Ag (Fm-3m): theory against experiment

Cohesive energy: lab: 2.95 eV per atom (0 K) | calculated: r2SCAN 2.87 eV/atom; r2SCAN+rVV10 3.17 eV/atom; PBE 2.52 eV/atom
Volume: lab: 17.06 Å³/atom (diffraction); 16.87 Å³/atom (diffraction) | calculated: SCC-DFTB (tight binding) 19.26 Å³/atom; SG4 16.67 Å³/atom; PBE 17.83 Å³/atom; HSE06 17.73 Å³/atom; LDA 16.04 Å³/atom; TPSS 17.1 Å³/atom; PBEsol+SOC 16.6 Å³/atom; EAM (force field) 17.1 Å³/atom; PBEsol 16.64 Å³/atom; r2SCAN 17.3 Å³/atom; MS-PBEl 17.17 Å³/atom; rev-vdW-DF2 17.3 Å³/atom; MS-B86bl 17.18 Å³/atom; PBE0 17.68 Å³/atom
Lattice constant a: lab: 4.09 Å (fcc) | calculated: LDA 4.003 Å; SCAN 4.085 Å; RPBE 4.211 Å; BEEF-vdW 4.212 Å; LAK 4.261 Å; PBEsol 4.053 Å; r2SCAN+D4 4.084 Å; PBE0 4.135 Å; HSEsol 4.07 Å; OFR2 4.066 Å; r2SCAN+rVV10 4.077 Å; PBE 4.147 Å; HSE06 4.14 Å; r2SCAN 4.105 Å